Within PBEsol, cerium oxide fluoride in No. 194 is found to have a magnetic moment of 0.33 Bohr magnetons per atom. Within MACE-MPA-0+D3(BJ) (machine-learned potential), HgSeTeZn in No. 1 (P1-type order, 58% pairs of dissimilar atoms) is found to have a polycrystalline shear modulus in the Voigt-Reuss-Hill approximation of 15.41 GPa, a Young's modulus (Voigt–Reuss–Hill average) of 41.79 GPa, a highest phonon frequency at q = 0 for the cell used in the calculation of 205.4 cm⁻¹, a relative energy E_rel (reference: Cc ordering) of 8.687 meV atom⁻¹, a polycrystalline Poisson's ratio ν (Hill average) of 0.356 and a polycrystalline longitudinal sound velocity of 3.173 km/s. Within rev-vdW-DF2, CuBi in Pmma (+2% biaxial strain in the (001) plane) is found to have a volume per atom of 22.3 Å³/atom. indium(II) sulfide in No. 194 was studied in r2SCAN+D3(BJ), where its volume per atom equals 26.5 Å³/atom. Measurements on InS (Pnnm) find a volume of 23.29 Å³/atom (diffraction). MoNbS6Ti in No. 156 (+2% (0001) biaxial strain) was studied in optB86b-vdW (remark: doubtful: the average over energy may be far from the value at the Fermi level itself, and can even change the other way), where its density of electronic states g(E) within roughly 0.2 eV on either side of the Fermi level equals 0.533 states/eV per atom. Mg2MnSe3 in No. 44 (at 2 GPa) was studied in PBEsol+DMFT, where its largest screened d-shell local moment in the paramagnetic phase equals 4.789 μ_B and its instantaneous d-shell moment (maximum over sites) equals 4.811 μ_B. Within rMS-RPBEl, Au2Cu in No. 69 (I4mm-ordered) is found to have a computed Eg of 0.00 eV. CSi4Sn3 in No. 160 (at 3 GPa) was studied in LDA, where its density of electronic states g(E) within roughly 0.2 eV on either side of the Fermi level equals 0.178 states/eV per atom. Mn2Ir in C2/m was studied in LDA, where its density of electronic states g(E) within roughly 0.2 eV on either side of the Fermi level equals 0.993 states/eV per atom. Within HISS+SOC, RuSi2V5 in No. 115 is found to have a computed Eg of 0.00 eV. InGaTe2 in I4/mcm was studied in PET-MAD-S 1.6 (machine-learned potential), where its volume per atom equals 30.8 Å³/atom. CSiTi3 in No. 63 was studied in r²SCAN, where its density of electronic states g(E) within roughly 0.2 eV on either side of the Fermi level equals 0.586 states/eV per atom, its polycrystalline shear modulus in the Voigt-Reuss-Hill approximation equals 115.4 GPa, its Young's modulus (Voigt–Reuss–Hill average) equals 283.4 GPa, its polycrystalline Poisson's ratio ν (Hill average) equals 0.228, its polycrystalline longitudinal sound velocity equals 8.517 km/s and its isotropic aggregate VS equals 5.056 km/s. cubic monocalcium silicate perovskite in No. 221 (-0.75% (001) biaxial strain) was studied in HSE06, where its CBM effective mass equals 0.38 mₑ. As2Ni2Yb in No. 139 was studied in rSCAN, where its density of electronic states g(E) within roughly 0.2 eV on either side of the Fermi level equals 0.472 states/eV per atom. AlMo2N in No. 194 was studied in r²SCAN, where its density equals 7.602 g/cm3, its average distance from each atom to its closest neighbor equals 2.314 Å, its lattice constant a equals 2.833 Å, its lattice constant c equals 14.64 Å and its ⟨dNN⟩ (Al site, 12-fold coordination) equals 2.808 Å. Within r²SCAN, In4Ni3PtSr4 in No. 6 is found to have a density of 6.923 g/cm3, an average distance from each atom to its closest neighbor of 2.864 Å, a lattice constant a of 7.533 Å, a b-axis length of 4.497 Å, a lattice constant c of 8.362 Å and a conventional unit cell angle β of 90.37 deg. Al4CaPd2Si2Sr in No. 5 was studied in r2SCAN-L, where its density of electronic states g(E) within roughly 0.2 eV on either side of the Fermi level equals 0.279 states/eV per atom. Within MS2, CLu2 in No. 164 (with the lattice vectors of Sc2C) is found to have a density of electronic states g(E) within roughly 0.2 eV on either side of the Fermi level of 0.678 states/eV per atom and an average Fermi velocity of 2.305 10⁵ m/s. Co2NiPt in No. 51 (at 4 GPa) was studied in r²SCAN, where its magnetic moment equals 1.21 Bohr magnetons per atom. carbon diselenide in No. 136 was studied in PBEsol+D3 (remark: doubtful), where its direction-averaged hole mass mh (harmonic mean) equals 0.935 mₑ. Within MACE-MPA-0 (machine-learned potential), ZnCu7 in Fm-3m is found to have a polycrystalline shear modulus in the Voigt-Reuss-Hill approximation of 43.44 GPa, a Young's modulus (Voigt–Reuss–Hill average) of 116.7 GPa, a c11 of 148.4 GPa, a c12 of 112.1 GPa, a c44 of 76.81 GPa and a polycrystalline Poisson's ratio ν (Hill average) of 0.343. LiSr2AgP2 in Amm2 was studied in evGW0@r2SCAN, where its computed Eg equals 1.07 eV. Within rVV10, C16H8F2N2O2 in No. 14 is found to have a formation energy from the elements of -0.31 eV atom⁻¹. Within r2SCAN+rVV10, BrCN in No. 129 is found to have a volume per atom of 22.0 Å³/atom. GaGeMn6 in No. 123 (+2% (100) biaxial strain) was studied in PET-OMat-S (machine-learned potential), where its strain energy equals 3.076 meV atom⁻¹ and its mean biaxial stress (tension positive) equals 2.042 GPa. TaNbPt in P4/nmm was studied in r²SCAN, where its volume per atom equals 17.2 Å³/atom. Heusler AlCo2Nb was studied in vdW-DF-cx, where its computed Eg equals 0.00 eV. As2BiLa4Te in No. 10 was studied in PBEsol, where its density of electronic states g(E) within roughly 0.2 eV on either side of the Fermi level equals 0.337 states/eV per atom, its polycrystalline shear modulus in the Voigt-Reuss-Hill approximation equals 35.64 GPa, its Young's modulus (Voigt–Reuss–Hill average) equals 90.26 GPa, its polycrystalline Poisson's ratio ν (Hill average) equals 0.266, its polycrystalline longitudinal sound velocity equals 4.010 km/s and its isotropic aggregate VS equals 2.263 km/s. Within r²SCAN, NiPdV in No. 59 is found to have a volume per atom of 12.7 Å³/atom. GeSi8Sn in No. 44 was studied in GFN1-xTB (tight binding) (remark: doubtful: the gap is so narrow that the bands may be inverted), where its CBM effective mass equals 0.27 mₑ. Within PET-OMat-S (machine-learned potential), Al3CuPt in No. 44 is found to have a volume per atom of 14.6 Å³/atom. Al2LaO6Y in No. 44 (at 9 GPa) was studied in vdW-DF-cx, where its CBM effective mass equals 0.74 mₑ.